Formula & Space group & Case & Method & Remark & Result & experiment \\
\hline
AlN & - & - & DFT-LDA & - & second-order elastic constant C$_{33}$ 369.9 GPa; second-order elastic constant C$_{44}$ 115.2 GPa; Poisson's ratio (Hill) 0.255; H$_V$ (empirical estimate) 18.69 GPa; isotropic aggregate V$_P$ 10.65 km/s; v$_t$ (polycrystal) 6.112 km/s & C33 = 389 GPa, C44 = 120 GPa (wurtzite, 300 K), Poisson's ratio = 0.25 (ceramic, hot-pressed), Knoop hardness = 1200 kgf/mm², or 11.77 GPa (wurtzite, 300 K), longitudinal speed of sound = 10.79 km/s (ceramic, average over several tests, plate impact tests), transverse speed of sound = 6333 m/s (wurtzite) \\
B2NP & P-6m2 & - & vdW-DF2 & - & second-order elastic constant C$_{33}$ 36.66 GPa; second-order elastic constant C$_{44}$ 5.62 GPa; Poisson's ratio (Hill) 0.313 & - \\
ordered Ga$_{0.75}$Al$_{0.25}$P & #115 & on the lattice of Ga3AlAs4 & r2SCAN meta-GGA & - & second-order elastic constant C$_{33}$ 101.9 GPa; second-order elastic constant C$_{44}$ 58.51 GPa; Poisson's ratio (Hill) 0.137; isotropic aggregate V$_P$ 5.979 km/s; v$_t$ (polycrystal) 3.877 km/s; θ$_D$ from the mean sound velocity 446.6 K & - \\
S & P3221 & - & PBE+D3(BJ) & - & second-order elastic constant C$_{33}$ 129.6 GPa; second-order elastic constant C$_{44}$ 16.01 GPa; Poisson's ratio (Hill) 0.258 & S (amorphous, glassy): Poisson's ratio = 0.379 (273 K) \\
Bi$_2$Mg$_2$Cd & #164 & - & DFT-LDA & - & second-order elastic constant C$_{33}$ 67.23 GPa; second-order elastic constant C$_{44}$ 8.64 GPa; Poisson's ratio (Hill) 0.424; isotropic aggregate V$_P$ 2.812 km/s; v$_t$ (polycrystal) 1.022 km/s; θ$_D$ from the mean sound velocity 114.3 K & - \\
LuYO$_3$ & #156 & - & DFT (PBEsol) & - & second-order elastic constant C$_{33}$ 192.3 GPa; second-order elastic constant C$_{44}$ 91.68 GPa; Poisson's ratio (Hill) 0.358; isotropic aggregate V$_P$ 5.270 km/s; v$_t$ (polycrystal) 2.480 km/s; θ$_D$ from the mean sound velocity 356.1 K & - \\
3R-MoSSe & - & - & PBE+D3(BJ) & - & second-order elastic constant C$_{33}$ 60.85 GPa; second-order elastic constant C$_{44}$ 25.16 GPa; Poisson's ratio (Hill) 0.202 & - \\
Al$_3$N$_2$As & #156 & - & DFT (PBEsol) & - & second-order elastic constant C$_{33}$ 267.1 GPa; second-order elastic constant C$_{44}$ 22.97 GPa & - \\
CdS & #186 & on the lattice of CdSe & r2SCAN meta-GGA & - & second-order elastic constant C$_{33}$ 64.33 GPa; second-order elastic constant C$_{44}$ 17.12 GPa; Poisson's ratio (Hill) 0.252; isotropic aggregate V$_P$ 3.733 km/s; v$_t$ (polycrystal) 2.149 km/s; θ$_D$ from the mean sound velocity 231.6 K & unstrained CdS (P63mc): C44 = 14.9 GPa, transverse speed of sound = 1.8 km/s (300 K); unstrained CdS (hexagonal (6mm), P63mc): C33 = 93.9 GPa (single crystal); unstrained CdS (hexagonal, P63mc): Poisson's ratio = 0.38 (polycrystal, 293 K); unstrained CdS (wurtzite, P63mc): longitudinal speed of sound = 4.24 km/s, Debye temperature = 219 K (0 K) \\
Al$_2$GaLuO$_6$ & #146 & - & DFT (PBE) & - & second-order elastic constant C$_{33}$ 287.0 GPa; second-order elastic constant C$_{44}$ 80.37 GPa; Poisson's ratio (Hill) 0.292; isotropic aggregate V$_P$ 6.832 km/s; v$_t$ (polycrystal) 3.701 km/s; θ$_D$ from the mean sound velocity 566.8 K & - \\
3R-WS$_2$ & - & - & GFN1-xTB (tight binding) & doubtful: it relaxed to a cell whose proportions differ from the given one's by over 8% & second-order elastic constant C$_{33}$ 75.90 GPa; second-order elastic constant C$_{44}$ 14.42 GPa; Poisson's ratio (Hill) 0.243 & - \\
Al$_2$GaIn$_3$N$_6$ & #156 & - & DFT (PBEsol) & - & second-order elastic constant C$_{33}$ 306.7 GPa; second-order elastic constant C$_{44}$ 58.56 GPa; Poisson's ratio (Hill) 0.305; H$_V$ (empirical estimate) 10.76 GPa; isotropic aggregate V$_P$ 6.598 km/s; v$_t$ (polycrystal) 3.492 km/s & - \\
ordered LiCuSe$_{0.5}$Te$_{0.5}$ & #99 & - & DFT (PBEsol) & - & second-order elastic constant C$_{33}$ 72.29 GPa; second-order elastic constant C$_{44}$ 20.14 GPa; Poisson's ratio (Hill) 0.316; isotropic aggregate V$_P$ 3.676 km/s; v$_t$ (polycrystal) 1.908 km/s; θ$_D$ from the mean sound velocity 247.6 K & - \\
ZnPtF6 & R-3 & - & DFT (PBE) & - & second-order elastic constant C$_{33}$ 77.96 GPa; second-order elastic constant C$_{44}$ 36.23 GPa & - \\
ordered Ge$_{0.75}$Sn$_{0.25}$ & #115 & - & DFT (PBE) & - & second-order elastic constant C$_{33}$ 86.19 GPa; second-order elastic constant C$_{44}$ 41.68 GPa; Poisson's ratio (Hill) 0.231; H$_V$ (empirical estimate) 5.129 GPa; isotropic aggregate V$_P$ 4.324 km/s; v$_t$ (polycrystal) 2.556 km/s & - \\
YLaO$_3$ & #156 & - & DFT (PBEsol) & - & second-order elastic constant C$_{33}$ 151.9 GPa; second-order elastic constant C$_{44}$ 72.08 GPa; Poisson's ratio (Hill) 0.363; isotropic aggregate V$_P$ 5.458 km/s; v$_t$ (polycrystal) 2.528 km/s; θ$_D$ from the mean sound velocity 346.6 K & - \\
ZrSiTe & #129 & - & DFT (PBE) & - & second-order elastic constant C$_{33}$ 20.26 GPa; second-order elastic constant C$_{44}$ 23.20 GPa; Poisson's ratio (Hill) 0.154; isotropic aggregate V$_P$ 3.737 km/s; v$_t$ (polycrystal) 2.390 km/s; θ$_D$ from the mean sound velocity 275.5 K & - \\
chalcopyrite ZnSiAs$_2$ & - & - & WC & - & second-order elastic constant C$_{33}$ 118.6 GPa; second-order elastic constant C$_{44}$ 57.69 GPa; Poisson's ratio (Hill) 0.275; isotropic aggregate V$_P$ 5.511 km/s; v$_t$ (polycrystal) 3.071 km/s; θ$_D$ from the mean sound velocity 365.6 K & Debye temperature = 346.6 K (chalcopyrite, calorimetric, extrapolated to 0 K, heat capacity) \\
ScCu2GaO4 & P-3m1 & - & DFT-LDA & - & second-order elastic constant C$_{33}$ 478.8 GPa; second-order elastic constant C$_{44}$ 24.40 GPa & - \\
Sn$_4$Ni$_3$Co & #146 & - & DFT (PBE) & - & second-order elastic constant C$_{33}$ 106.8 GPa; second-order elastic constant C$_{44}$ 11.30 GPa & - \\
Y3InN4 & R-3m & - & DFT-LDA & - & second-order elastic constant C$_{33}$ 331.6 GPa; second-order elastic constant C$_{44}$ 96.42 GPa & - \\
Al$_2$InAs$_3$ & #156 & - & r2SCAN meta-GGA & - & second-order elastic constant C$_{33}$ 139.2 GPa; second-order elastic constant C$_{44}$ 33.74 GPa; Poisson's ratio (Hill) 0.265; H$_V$ (empirical estimate) 5.822 GPa; isotropic aggregate V$_P$ 5.220 km/s; v$_t$ (polycrystal) 2.953 km/s & - \\
ScIn3O6 & P-3m1 & - & DFT (PBE) & - & second-order elastic constant C$_{33}$ 198.9 GPa; second-order elastic constant C$_{44}$ 57.80 GPa; Poisson's ratio (Hill) 0.347; isotropic aggregate V$_P$ 6.002 km/s; v$_t$ (polycrystal) 2.907 km/s; θ$_D$ from the mean sound velocity 407.0 K & - \\
ordered Mg$_{0.5}$Zn$_{0.5}$HfO$_3$ & #146 & - & r²SCAN+rVV10 & - & second-order elastic constant C$_{33}$ 242.3 GPa; second-order elastic constant C$_{44}$ 56.70 GPa; Poisson's ratio (Hill) 0.324; isotropic aggregate V$_P$ 5.758 km/s; v$_t$ (polycrystal) 2.939 km/s; θ$_D$ from the mean sound velocity 435.6 K & - \\
CuNaSe & #129 & - & r2SCAN meta-GGA & - & second-order elastic constant C$_{33}$ 72.94 GPa; second-order elastic constant C$_{44}$ 22.94 GPa; Poisson's ratio (Hill) 0.286; isotropic aggregate V$_P$ 3.993 km/s; v$_t$ (polycrystal) 2.188 km/s; θ$_D$ from the mean sound velocity 273.2 K & - \\
ordered Cd$_{0.5}$Zn$_{0.5}$S & #156 & - & DFT (PBEsol) & - & second-order elastic constant C$_{33}$ 127.4 GPa; second-order elastic constant C$_{44}$ 19.99 GPa & - \\
2H-WSe2 & P63/mmc & - & DFT-LDA & - & second-order elastic constant C$_{33}$ 77.85 GPa; second-order elastic constant C$_{44}$ 26.96 GPa; Poisson's ratio (Hill) 0.197 & WSe2 (2H, P63/mmc): C33 = 52.1 GPa (few layers, 300 K, Raman spectroscopy with linear chain analysis), C44 = 18.6 GPa (few layers, 300 K, Raman spectroscopy with linear chain analysis) \\
quartz (SiO$_2$) & #154 & - & AM05 & - & second-order elastic constant C$_{33}$ 84.97 GPa; second-order elastic constant C$_{44}$ 52.29 GPa; Poisson's ratio (Hill) 0.009; isotropic aggregate V$_P$ 5.846 km/s; v$_t$ (polycrystal) 4.114 km/s; θ$_D$ from the mean sound velocity 559.8 K & C33 = 107.2 GPa (α-quartz, 298 K, constant electric field), C44 = 57.94 GPa (α-quartz, single crystal, 298 K), Poisson's ratio = 0.082 (trigonal, 293 K, polycrystal average from single-crystal data), longitudinal speed of sound = 6000 m/s, or 6 km/s (quartz, average over directions), transverse speed of sound = 3.94 km/s (α-quartz), Debye temperature = 572 K (α, calorimetric, from low-temperature specific heat) \\
Cd$_3$S$_2$Se & #156 & at 3 GPa & DFT (PBEsol) & - & second-order elastic constant C$_{33}$ 102.4 GPa; second-order elastic constant C$_{44}$ 12.59 GPa; Poisson's ratio (Hill) 0.403; isotropic aggregate V$_P$ 4.124 km/s; v$_t$ (polycrystal) 1.660 km/s; θ$_D$ from the mean sound velocity 192.0 K & - \\
CuAu-ordered Ga$_{0.5}$Al$_{0.5}$N & - & - & r²SCAN+rVV10 & - & second-order elastic constant C$_{33}$ 293.7 GPa; second-order elastic constant C$_{44}$ 175.3 GPa; Poisson's ratio (Hill) 0.255; H$_V$ (empirical estimate) 18.24 GPa; isotropic aggregate V$_P$ 8.771 km/s; v$_t$ (polycrystal) 5.029 km/s & - \\
chalcopyrite InAgTe$_2$ & - & - & r²SCAN+D3(BJ) & - & second-order elastic constant C$_{33}$ 54.73 GPa; second-order elastic constant C$_{44}$ 19.70 GPa; Poisson's ratio (Hill) 0.357; isotropic aggregate V$_P$ 3.250 km/s; v$_t$ (polycrystal) 1.532 km/s; θ$_D$ from the mean sound velocity 159.3 K & longitudinal speed of sound = 3.12 km/s (at room temperature, by ultrasonic pulse-echo, on a polycrystal), transverse speed of sound = 1.504 km/s (polycrystal, 295 K, ultrasonic pulse-echo), Debye temperature = 156 K (calorimetric, low-temperature heat capacity) \\
Al$_2$YLaO$_6$ & #123 & - & DFT-LDA & - & second-order elastic constant C$_{33}$ 404.8 GPa; second-order elastic constant C$_{44}$ 163.0 GPa & - \\